Crystal  Space group  Method  Result  experimental value
Ba2BiSbO6  Fm-3m  GGA-PBE  lattice constant a 8.674 Å; density 7.139 g/cm³; mean distance to the nearest neighbour 2.260 Å; shortest distance from Sb to its first shell of neighbours 2.021 Å; longest distance from Sb to its first shell of neighbours 2.021 Å  a = 8.579 Å (diffraction)
monoclinic Mg6SnZnSe8  C2/m  GGA-PBE  lattice constant a 13.65 Å; lattice constant b 7.877 Å; lattice constant c 6.828 Å; density 4.613 g/cm³; mean distance to the nearest neighbour 2.746 Å; β of the conventional cell 109.5 °  -
Si2GeP4  P21/m  r²SCAN  lattice constant a 9.777 Å; lattice constant b 3.687 Å; lattice constant c 9.820 Å; density 2.714 g/cm³; mean distance to the nearest neighbour 2.242 Å; β of the conventional cell 119.1 °  -
monoclinic V2S3O10  C2/c  PBE+U  lattice constant a 12.81 Å; lattice constant b 8.164 Å; lattice constant c 7.498 Å; β of the conventional cell 105.8 °  -